compound  symmetry  system  method  remark  result  measured
Hf2Ti3N5  C2/m, #12  -1.6% biaxial strain in the (001) plane  SevenNet-0 (machine-learned potential)  -  average volume per atom 10.4 A^3/atom  -
Ni4SiGe3  Pmn21  -3% uniaxial strain along [001]  PBEsol  doubtful  energy difference ΔE with respect to the unstrained lattice 4.613 meV/atom  -
wurtzite zinc sulfide  P63mc, #186  started as wurtzite  r2SCAN  -  average volume per atom 19.6 A^3/atom  volume = 19.81 Å³/atom (diffraction)
ScInH2F2  R3m, #160  -  rev-vdW-DF2  -  D_calc 3.526 g/cc; average nearest-neighbour interatomic distance 2.040 Å; length of lattice vector a 3.458 Å; lattice parameter c 27.25 Å; average of the 3 shortest interatomic distances from the In site 2.179 Å  -